Simulation summary

| crystal | space group | case | method | result | experimental value |
|---|---|---|---|---|---|
| rock salt indium phosphide | No. 225 | oxygen at the phosphorus position, 1 of 16 replaced | GGA-PBEsol | lattice constant a 5.439 Å; mean distance from the doped site to its 6 nearest neighbours 2.715 Å; change in volume per atom -0.931 % | - |
| Bi2InSbTe6 | - | phosphorus at the tellurium position (site 2 of 6) in a sheet, 1 of 12 replaced | GGA-PBEsol | substitution energy 1.34 eV | - |
| (110)-oriented zinc blende SiGe surface | No. 216 | 4.0-Å-thick slab passivated with hydrogen | HSE06@PBE | ionization potential 5.42 eV | - |
| β-Si3N4 | P63/m | (0001) surface, 4.4 Å film | PW91 | calculated smallest direct gap 1.293 eV | bulk Si3N4 (Fd-3m): band gap 4.85 eV (powder, soft X-ray emission and absorption) |